First-principles data

Zr2AuC (P6_3/mmc) by PBEsol => formation energy -0.7 eV per atom
ordered Rb3Au2Br0.5Cl0.5 (I4/mmm), on the lattice of Cs6Au4BrCl by DD-RSH-CAM => calculated band gap 2.1 eV
Ta2WCo (Fm-3m), on the lattice of Ta2WRu by SevenNet-0 (machine-learned potential) (remark: without LO-TO splitting) => highest zone-center phonon frequency 103 cm⁻¹
KCuSe (P6_3/mmc) by HSE06 => formation energy -0.8 eV per atom
Zr3PtS3Se5 (P3m1) by r2SCAN+rVV10 => volume 23 Å³ per atom
NiN (F-43m), on the lattice of MnN by HSE06 => density of states within about 0.2 eV of the Fermi level 0.598 states/eV per atom, largest spin moment on one atom 0.001 μB
ordered HgS0.25Se0.5Te0.25 (P2/m) by PBEsol (remark: without LO-TO splitting) => highest zone-center phonon frequency 176 cm⁻¹
YInF4 (C2/c) by DD-RSH-CAM => calculated band gap 4.9 eV
BaAl2GaSi (I4mm) by LDA => density of states within about 0.4 eV of the Fermi level 0.422 states/eV per atom
Au2B (Pnnm), on the lattice of Pt2B by r2SCAN => calculated band gap 0.0 eV
ZrSc2Fe3Pt6 (C2/m) by PET-OMat-S (machine-learned potential) => bulk modulus 139 GPa
GeSi2 (P-3m1), at 2 GPa by PBEsol (remark: doubtful: two programs disagree under PBEsol) => lattice thermal conductivity along the c axis at 300 K 56.26 W/(m K)
BaS3 (Aea2) by vdW-DF3-opt2 => volume 28 Å³ per atom [lab value: BaS3 (P21212): volume 24.16 Å³/atom (diffraction)]
Rh5Cd (P4/mmm), +1.2% uniaxial strain along [110] by r2SCAN => mean transverse strain -0.375 %
CdIn4P4Se (R3m), +1.2% shear strain between [1-100] and [11-20] by r2SCAN (remark: without LO-TO splitting) => highest zone-center phonon frequency 327 cm⁻¹
Ti4Pt4In2BiSb (I-4), +1.5% uniaxial strain along [110] by PBEsol => calculated smallest direct gap 0.673 eV